Task: estimate the rVV10 result for WMoTe₄ in #59 (+1.5% uniaxial strain along [001]).
Answer: lattice constant a 3.588 Å, lattice constant b 14.19 Å, lattice constant c 6.328 Å, density 8.148 g/cm³, mean distance to the nearest neighbour 2.767 Å and shortest distance from Mo to its first shell of neighbours 2.765 Å

Task: estimate the GGA-PBEsol result for K₅Cl₄I in #166.
Answer: lattice constant a 4.515 Å, lattice constant c 55.63 Å, density 2.354 g/cm³, mean distance to the nearest neighbour 3.175 Å, shortest distance from K to its first shell of neighbours 3.146 Å and longest distance from K to its first shell of neighbours 3.424 Å

Task: estimate the rev-vdW-DF2 result for SnSi₂CGe₂ in #156.
Answer: lattice constant a 3.208 Å, lattice constant c 12.32 Å, density 5.023 g/cm³ and mean distance to the nearest neighbour 2.243 Å

Q: What does GGA-PBE give for Cu₂In₂Se₃S in #5?
A: The lattice constant a is 13.00 Å, the lattice constant b is 5.784 Å, the lattice constant c is 5.788 Å, the density is 5.330 g/cm³, the mean distance to the nearest neighbour is 2.415 Å and the β of the conventional cell is 116.4 °.

Task: estimate the PBE+U result for Mn₂NiP₂O₈ in #14.
Answer: lattice constant a 4.965 Å, lattice constant b 9.536 Å, lattice constant c 8.291 Å and β of the conventional cell 126.2 °

Task: estimate the GGA-PBEsol result for CoAgCu₂ in #25 (+0.8% uniaxial strain along [001]).
Answer: lattice constant a 2.554 Å, lattice constant b 4.222 Å, lattice constant c 4.670 Å, density 9.690 g/cm³, mean distance to the nearest neighbour 2.526 Å and shortest distance from Co to its first shell of neighbours 2.535 Å

Q: What does r²SCAN give for Ba₂CuSe₃ in #174 (at 1.5 GPa)?
A: The lattice constant a is 7.438 Å, the lattice constant c is 4.687 Å, the density is 4.252 g/cm³, the mean distance to the nearest neighbour is 2.573 Å, the shortest distance from Ba to its first shell of neighbours is 3.066 Å and the longest distance from Ba to its first shell of neighbours is 3.215 Å.

Q: What does GGA-PBE give for Pb₂FeNbO₆ in #123 (+2% uniaxial strain along [001]) (remark: not the ground state)?
A: The lattice constant a is 3.969 Å, the lattice constant c is 8.367 Å, the density is 8.306 g/cm³, the mean distance to the nearest neighbour is 2.132 Å, the shortest distance from Fe to its first shell of neighbours is 1.984 Å and the longest distance from Fe to its first shell of neighbours is 2.174 Å.
Experimentally, unstrained PbNb0.5Fe0.5O3 (alloy, rhombohedral perovskite, R3m) has a density of 8.47 g/cm³ (ceramic, 298 K, X-ray density, X-ray diffraction).

Task: estimate the GGA-PBEsol result for Rb2MnF6 in Fm-3m (-0.8% biaxial strain in the (111) plane).
Answer: lattice constant a 8.437 Å, density 3.760 g/cm³, mean distance to the nearest neighbour 2.079 Å, shortest distance from Mn to its first shell of neighbours 1.821 Å, longest distance from Mn to its first shell of neighbours 1.821 Å and strain normal to the (111) plane 0.643 %
Measurements on unstrained Rb2MnF6 (Fm-3m) find a = 8.43 Å (diffraction). Measurements on unstrained Rb2MnF6 (cubic, K2PtCl6 type, Fm-3m) find a density of 3.7 g/cm³ (flotation).

Q: What does GGA-PBEsol give for Co₄FePt₃ in #139 (+3% biaxial strain in the (001) plane)?
A: The lattice constant a is 5.407 Å, the lattice constant c is 6.975 Å, the density is 14.28 g/cm³, the mean distance to the nearest neighbour is 2.587 Å, the shortest distance from Fe to its first shell of neighbours is 2.587 Å and the longest distance from Fe to its first shell of neighbours is 2.703 Å.

Q: What does PBE+U give for DyCo3Ni4O12 in Im-3?
A: The lattice constant a is 7.295 Å.

Q: What does GGA-PBEsol give for AuCuIn₂O₄ in #12 (-1.6% uniaxial strain along [100])?
A: The lattice constant a is 11.89 Å, the lattice constant b is 3.336 Å, the lattice constant c is 5.742 Å, the density is 8.145 g/cm³, the mean distance to the nearest neighbour is 1.983 Å and the shortest distance from In to its first shell of neighbours is 2.173 Å.

Q: What does GGA-PBE give for MoP in P-6m2 (+2% biaxial strain in the (0001) plane)?
A: The lattice constant a is 3.308 Å, the lattice constant c is 3.158 Å, the density is 7.043 g/cm³, the mean distance to the nearest neighbour is 2.478 Å, the shortest distance from Mo to its first shell of neighbours is 2.478 Å and the longest distance from Mo to its first shell of neighbours is 2.478 Å.
In the lab, unstrained MoP (P-6m2) shows a density of 7.34 g/cm³. In the lab, unstrained MoP (hexagonal, P-6m2) shows a = 3.222, c = 3.191 Å.

Q: What does GGA-PBEsol give for O2-LiCoO₂ (-2.25% biaxial strain in the (0001) plane)?
A: The lattice constant a is 2.738 Å, the lattice constant c is 9.500 Å, the density is 5.269 g/cm³, the mean distance to the nearest neighbour is 1.927 Å, the shortest distance from Co to its first shell of neighbours is 1.891 Å and the longest distance from Co to its first shell of neighbours is 1.892 Å.
Experimentally, unstrained LiCoO2 (O2, P63mc) has a = 2.806, c = 9.52 Å. Experimentally, unstrained LiCoO2 (layered rhombohedral, R-3m) has a density of 5.05 g/cm³.

Q: What does PBE+D3(BJ) give for WMoSSe₃ in #31 (-0.5% biaxial strain in the (010) plane)?
A: The lattice constant a is 3.228 Å, the lattice constant b is 12.65 Å, the lattice constant c is 5.586 Å, the density is 7.990 g/cm³, the mean distance to the nearest neighbour is 2.484 Å and the shortest distance from W to its first shell of neighbours is 2.523 Å.

Q: What does r²SCAN give for Ga3AlO6 in R3 (+0.8% biaxial strain in the (0001) plane)?
A: The lattice constant a is 4.970 Å, the lattice constant c is 13.25 Å, the density is 5.837 g/cm³, the mean distance to the nearest neighbour is 1.911 Å, the shortest distance from Ga to its first shell of neighbours is 1.925 Å and the longest distance from Ga to its first shell of neighbours is 2.096 Å.